Computed values

orthorhombic GaTeI [#31] by r²SCAN+rVV10 -> magnetization M 0.00 Bohr magnetons per atom
cubic TiP [#225] by linear response in PBEsol -> EPC constant λ 0.64
GaS [C2/m] by r²SCAN+rVV10 -> atomic volume 21.8 Å³ per atom; vs lab value: GaS (P63/mmc): volume 21.57 Å³/atom (diffraction)
rhombohedral TlSr2SbO6 [#146] by HSE06 hybrid DFT -> E_f -1.91 eV per atom
cubic LiIrH3 [#221], element: H by a learned potential, harmonic, on a structure that the potential relaxed and DFT didn't -> lowest zone-center optical phonon frequency (MLIP, imaginary shown as negative) 198 cm-1, highest zone-centre mode wavenumber from an ML force field neglecting LO/TO splitting 1847 cm-1, lowest phonon frequency at cell-doubling wavevectors from a machine-learning potential (negative if imaginary) -283 cm-1, MLIP minimum phonon frequency ω_min (negative if imaginary, otherwise 0) -283 cm-1, upper limit of the phonon spectrum predicted by an ML potential 2272 cm-1
rhombohedral BiInS2 [#166] by r2SCAN meta-GGA -> atomic volume 26.2 Å³ per atom
trigonal K2Ti2Sn2O7 [#164] by r2SCAN meta-GGA -> theoretical energy gap 2.75 eV
rhombohedral BaPoO3 [#161] by r²SCAN+rVV10 -> atomic volume 17.1 Å³ per atom
B2 AuZn [Pm-3m] by PBEsol, fully quasi-harmonic -> fully quasi-harmonic average linear thermal expansivity at 300 K using the PBEsol functional 33.4 10⁻⁶/K; vs lab value: linear thermal expansion coefficient 16.4 10⁻⁶/K (293 K)
LiIrPtAl [F-43m] by r2SCAN meta-GGA -> phonon-limited resistivity at 300 K along the most conductive direction (r2SCAN) 2.33 μΩ cm, resistivity anisotropy ρ_max/ρ_min (r2SCAN) 1, electrical resistivity due to phonon scattering at 77 K, calculated with Ziman's formula and the r2SCAN functional 0.37 μΩ cm, r2SCAN phonon-limited TCR at 300 K 0.38 % per K, r2SCAN Drude scattering time τ at 300 K 37.6 fs, ħω_p (r²SCAN) 7.47 eV
beta-BaZn2P2 by r2SCAN meta-GGA -> atomic volume 21.3 Å³ per atom; vs lab value: volume 21.37 Å³/atom (diffraction)
wolframite-type MgWO4 [P2/c] by r2SCAN meta-GGA -> LTC in the direction of easiest heat flow at 300 K from the phonon Boltzmann equation at the r2SCAN level 10.28 W/m-K, κ-weighted median phonon MFP (r2SCAN, BTE, 300 K) 30.2 nm, mean κ_lat at 300 K with no phonon–isotope scattering (r2SCAN phonon BTE) 7.55 W/m-K, four-phonon scattering fraction for heat-carrying modes at 300 K from the Boltzmann transport equation with r2SCAN 4 %
LaThB2N2 [Amm2] by phonons alone in PBEsol, at 300 K -> electron mean free path λ (300 K) 16.7 nm
BaMgSn2 [Cmcm] by r2SCAN meta-GGA -> crystallographic density D_x 5.22 g/cm^3, signed distance to the hull of all other phases (positive above) 50 meV/atom, cohesive energy 3.14 eV per atom, DOS(E_F) 0.27 per eV per atom
tetragonal BaAu2(SO4)4 [#97] by G0W0 with spin-orbit coupling -> theoretical energy gap 4.50 eV
orthorhombic Cu8P [#63] by r2SCAN meta-GGA -> magnetization M 0.00 Bohr magnetons per atom